DFT (PBEsol) run on Ni2GeSi (space group Pmm2), +1.6% uniaxial strain along [001] (remark: doubtful) finished: energy relative to the unstrained structure = 2.464 meV per atom
DFT (LDA) run on MnSeTeZn (space group R-3m, rhombohedral), collinear AFM, moments changing sign from one (10-10) plane to the next finished: DOS within ~0.4 eV of EF = 0.618 states/eV per atom, maximum local spin moment = 3.835 μ_B, energy referenced to the solution from a ferromagnetic initial guess = 48.81 meV per Mn atom
MACE-MPA-0 (machine-learned potential) run on As2Ga2InSb (space group P3m1, trigonal), +1.2% strain applied along the [1-100] axis finished: energy relative to the unstrained structure = 0.633 meV per atom, uniaxial tensile stress (negative in compression) = 0.613 GPa
DFT (PBEsol) run on ordered AlP0.5As0.25Sb0.25 (space group Pmm2, orthorhombic) finished: ΔHf = -0.38 eV atom⁻¹
DFT (PBE) run on Ge2Si3Sn (space group P3m1, trigonal) finished: ΔHf = 0.10 eV atom⁻¹
rev-vdW-DF2 run on Cl2Mn (space group C2/m, monoclinic) finished: atomic volume = 22.2 Å3/atom
DFT (PBE) run on AlAsGaN (space group R3m, rhombohedral) finished: ΔHf = -0.23 eV atom⁻¹
DFT (PBEsol) run on C5Mo2TaW2 (space group P3m1, trigonal) finished: DOS within ~0.2 eV of EF = 0.291 states/eV per atom
DFT (r2SCAN) run on AlN3Y2 (space group C2/m, monoclinic), at the lattice parameters of Sc2AlN3 finished: nearest-neighbor distance averaged over all atoms = 2.073 Å, average Y-site bond length (6 nearest neighbors) = 2.219 Å
PBE+D3(BJ) run on ordered NbS1.5Se0.5 (space group P3m1, trigonal), (0001) biaxial strain, ε = -1% finished: atomic volume = 19.0 Å3/atom
DFT (PBE) run on Br2SSr2 (space group Ibam, orthorhombic) finished: atomic volume = 36.6 Å3/atom
DFT (PBE) run on CN2Ta3 (space group Amm2, orthorhombic), +2.4% strain applied along the [100] axis (remark: doubtful: the average over energy may be far from the value at the Fermi level itself, and can even change the other way) finished: DOS within ~0.2 eV of EF = 0.229 states/eV per atom
DFT (PBEsol) run on Mo2IrCu (space group Pmm2) finished: atomic volume = 14.0 Å3/atom
DFT (PBEsol) run on Al2GaN6Sc3 (space group P3m1, trigonal) finished: conduction-band effective mass = 0.34 m_0
DFT (PBEsol) run on ordered Ca0.5Sr0.5SnO3 (space group Fm-3m, cubic) finished: polycrystalline shear modulus in the Voigt-Reuss-Hill approximation = 91.71 GPa, Young's modulus (Voigt–Reuss–Hill average) = 231.1 GPa, energy relative to the P4/mmm phase = 1.15 meV per atom, Hill-averaged Poisson ratio = 0.260, speed of sound (longitudinal, polycrystalline) = 6.974 km/s
PET-MAD-S 1.6 (machine-learned potential) run on AgNSr (space group P4_2/mmc, tetragonal) finished: lowest zone-center optical phonon frequency (negative if imaginary) = 37.06 cm-1
MACE-MPA-0 (machine-learned potential) run on ScSi2TaO8 (space group I-4m2), +1.5% biaxial strain in the (110) plane finished: atomic volume = 10.9 Å3/atom
HSE06@PBE run on BN, sheet, +1.5% biaxial strain in its plane finished: ionization potential (IP) = 6.68 eV
DFT (PBE) run on ordered ZnS0.5Se0.5 (space group P-4m2, tetragonal), (001) biaxial strain, ε = +1.5% finished: εzz (z normal to the (001) plane) = -1.704 %
Tersoff (force field) run on OZn (space group F-43m, cubic), -1.5% strain applied along the [111] axis (remark: without LO-TO splitting) finished: highest-frequency Γ mode without LO–TO splitting = 667 cm-1; vs lab value: unstrained OZn (P63mc): highest zone-centre phonon = 551.7 cm⁻¹ (single crystal, 10 K, inelastic neutron scattering)
DFT (PBEsol) run on B4W (space group Immm, orthorhombic), (001) biaxial strain, ε∥ = +1.5%, ε⊥ = 0 (remark: without LO-TO splitting) finished: highest-frequency Γ mode without LO–TO splitting = 852 cm-1
DFT (PBEsol) run on ordered NaCl0.8Br0.2 (space group R-3m, rhombohedral), (0001) biaxial strain, ε = +2.4% finished: atomic volume = 23.3 Å3/atom
DFT (PBE) run on ordered In0.8Ga0.2P0.2As0.8 (space group I4mm, tetragonal), -3% strain applied along the [100] axis finished: DOS within ~0.2 eV of EF = 0.539 states/eV per atom, energy relative to the unstrained structure = 3.834 meV per atom, uniaxial tensile stress (negative in compression) = -1.868 GPa
PET-MAD-S 1.6+D3(BJ) (machine-learned potential) run on P2PbSn (space group R3m, rhombohedral) finished: ΔHf = 0.03 eV atom⁻¹
DFT (PBE) run on Hf2SSe3, sheet finished: calculated energy gap = 0.53 eV
DFT (r2SCAN) run on ordered Pd2Ge0.5Si0.5 (space group Pmmn, orthorhombic), under 6 GPa finished: a-axis length = 4.276 Å, unit-cell edge length b = 5.519 Å, c-axis lattice parameter = 7.165 Å, ρ = 10.34 g/cm^3, nearest-neighbor distance averaged over all atoms = 2.486 Å, distance from palladium to the closest atom in its first coordination shell = 2.384 Å
DFT (PBEsol) run on cubic perovskite NaO3Ta finished: atomic volume = 12.3 Å3/atom; vs lab value: volume = 12.15 Å³/atom (diffraction)
PBE+U run on Au3BGdPt (space group P6/mmm, hexagonal) finished: atomic volume = 18.0 Å3/atom
DFT (PBE) run on F4GaRb (space group I-4m2, tetragonal) finished: conduction-band effective mass = 0.64 m_0
LAK run on ordered In0.25Al0.75N (space group Cm, monoclinic), -3% strain applied along the [010] axis finished: calculated energy gap = 2.97 eV
DFT (PBE) run on AlInN3Y (space group P2_1, monoclinic) finished: atomic volume = 14.6 Å3/atom
DFT (PBE) run on MnNi2P (space group Fm-3m, cubic) finished: magnetic moment = 1.00 μ_B/atom